Calculated properties

L12 Pt3Ga (Pm-3m, no. 221) by LAK => ΔH_f -0.43 eV per atom [experiment: formation enthalpy -165 kJ/mol (powder, direct synthesis calorimetry at 1373 K)]
KRhTe2 (R-3m, no. 166) by GGA-PBEsol => ΔH_f -0.61 eV per atom
Sr3SSe2 (Immm, no. 71) by SCAN (remark: doubtful: it includes the strain energy of another functional's geometry) => ΔH_f -2.38 eV per atom
Tl3TeI (C2/m) by rVV10 => ΔH_f -0.48 eV per atom
Pb6S5Te (C2/m, no. 12) by rev-vdW-DF2 => ΔH_f -0.66 eV per atom
ordered Hf0.5Ti0.5Se0.75S1.25 (P1, no. 1) by DFT-LDA (remark: doubtful: it includes the strain energy of another functional's geometry) => ΔH_f -1.56 eV per atom
Ti2Mg (Cmcm, no. 63) by r²SCAN => ΔH_f 0.19 eV per atom
ZrNiGe (P-62m, no. 189) by GGA-PBEsol => ΔH_f -0.81 eV per atom
Ag2RuBr6 (Fm-3m, no. 225) by GGA-PBEsol (remark: not the ground state) => ΔH_f -0.15 eV per atom
KGaSSe (R3m) by HSE06+D3(BJ) => ΔH_f -1.03 eV per atom
ScPt2Ga (P63/mmc, no. 194) by PET-MAD-S 1.6 (machine-learned potential) => ΔH_f -1.13 eV per atom
ordered AgInZrTe1.5Se1.5 (Pm, no. 6) by PET-MAD-S 1.6 (machine-learned potential) => ΔH_f -0.75 eV per atom
PdPbF6 (R-3m, no. 166) by r²SCAN => ΔH_f -1.94 eV per atom
hexagonal zirconium monoxide by OFR2 => ΔH_f -2.81 eV per atom
LaRh2Zn3 (P6/mmm) by vdW-DF3-opt1 (remark: doubtful: it includes the strain energy of another functional's geometry) => ΔH_f -0.53 eV per atom
CeAu2Cd (Fm-3m, no. 225) by GGA-PBEsol => ΔH_f -0.55 eV per atom
ZrIr2Zn (P4/mmm, no. 123) by BLYP => ΔH_f -0.72 eV per atom
CuAuAgIn (P42/mmc) by r²SCAN => ΔH_f -0.05 eV per atom
WC-type NbN (P-6m2) by PET-MAD-S 1.6 (machine-learned potential) => ΔH_f -1.37 eV per atom [experiment: NbN (phase not stated): formation enthalpy -59 kcal/mol, or -1.28 eV/atom (298 K)]
In4Sb3P (Cm) by AM05 (remark: doubtful: it includes the strain energy of another functional's geometry) => ΔH_f -0.08 eV per atom
α-Ga4GeO8 (C2/m, no. 12) by DFT-LDA (remark: doubtful: it includes the strain energy of another functional's geometry) => ΔH_f -2.10 eV per atom
spinel cadmium gallate by GGA-PBEsol => ΔH_f -1.74 eV per atom [experiment: formation enthalpy -324.1 kcal/mol, or -2.008 eV/atom (298 K)]
MnHgSeTe (P3m1, no. 156) by r2SCAN+rVV10 (remark: not the ground state; doubtful: it includes the strain energy of another functional's geometry) => ΔH_f -0.42 eV per atom
La2NiSn (R3m, no. 160) by PET-OMat-S (machine-learned potential) => ΔH_f -0.43 eV per atom
ZrCoZnIn (F-43m, no. 216) by DFT-LDA (remark: doubtful: it includes the strain energy of another functional's geometry) => ΔH_f -0.28 eV per atom
K2NbAsO6 (Fm-3m, no. 225) by GGA-PBEsol => ΔH_f -2.03 eV per atom
Zn2SnSeS3 (Cm, no. 8) by PET-MAD-S 1.6+D3(BJ) (machine-learned potential) => ΔH_f -0.78 eV per atom
ordered Sn0.5Si2.5C (Amm2, no. 38) by DFT-LDA (remark: doubtful: it includes the strain energy of another functional's geometry) => ΔH_f 0.37 eV per atom
Zr3TaCN3 (Amm2, no. 38) by GGA-PBEsol => ΔH_f -1.53 eV per atom
SrCaCuGa (R3m, no. 160) by SevenNet-l3i5 (machine-learned potential) => ΔH_f -0.26 eV per atom
Ta2V2CN3 (Pm, no. 6) by HSE (remark: doubtful: it includes the strain energy of another functional's geometry) => ΔH_f -1.00 eV per atom
ordered Zn0.25Cd0.75S0.25Se0.5Te0.25 (Cm, no. 8) by r²SCAN => ΔH_f -0.72 eV per atom